Calculated properties

Q: What does SevenNet-l3i5 (machine-learned potential) give for Cu2CdZnO4 in P4/mmm (remark: without LO-TO splitting)?
A: The maximum zone-center phonon frequency (no LO-TO splitting) is 562 cm^-1.

Q: What does DFT (LDA) give for Ga3As2Sb in I-4m2, tetragonal (with the lattice vectors of Al3As2Sb)?
A: The single-crystal elastic constant C44 is 49.54 GPa, the Poisson's ratio (Hill) is 0.239, the longitudinal sound speed in the polycrystalline material is 4.596 km s⁻¹, the vt (polycrystal) is 2.692 km s⁻¹ and the Debye temperature from elastic constants is 307.0 K.

Task: estimate the DFT-PBE result for TiMoN2 in P-3m1.
Answer: average vF 3.357 10⁵ m/s

Task: estimate the PBE+D3(BJ) result for ScCl3 in R-3, rhombohedral (remark: doubtful).
Answer: c lattice constant 17.71 Å
Measurements on it find a = 6.378, c = 17.79 Å (293 K, diffraction).